In3PAs2 (100) (Imm2, #44), 4.3 Å film / PBEsol / calculated Eg^dir: 1.639 eV; vs measured: bulk In3PAs2 (alloy, F-43m): band gap = 0.7 eV (0 K, transmission edge and photoluminescence)
YScCu (P4/nmm), neutral Y-on-Sc antisite, 24-atom cell, from the pure elements / PET-MAD-S 1.6 (machine-learned potential) / formation energy E_f: 0.37 eV
Sn6B3O9Br2Cl (R3, #146) / PBEsol / E_f: -1.68 eV atom⁻¹
V-Mo compound VMo4 (C2/m, #12) / PBEsol / Debye temperature from elastic constants: 469.8 K
ZnAu2F8 (P21/c), Ag substituting for Zn, 1 in 4 / PBEsol+D3 / total magnetization of the cell: 1 μ_B / largest single-site spin moment (m_max): 0.457 μ_B
MnRuNiAl (F-43m) / rVV10 / average DOS within approximately ±0.4 eV of the Fermi level: 0.704 states/eV per atom / spin polarization around the Fermi energy: 59.74 % / largest single-site spin moment (m_max): 3.118 μ_B
H6CoN2Cl2 (Imma, #74), neutral V_Cl defect, 44-atom cell / PBEsol (remark: doubtful: the moment doesn't fit the electron count, so bands are partly filled on this k-mesh) / total magnetization of the cell: 5.439 μ_B / largest single-site spin moment (m_max): 1.998 μ_B
chromium hafnium tungsten carbide Cr2Hf2WC5 (R-3m, #166), Mo_W defect, 1 in 4 / r2SCAN / ΔE_sub: -0.10 eV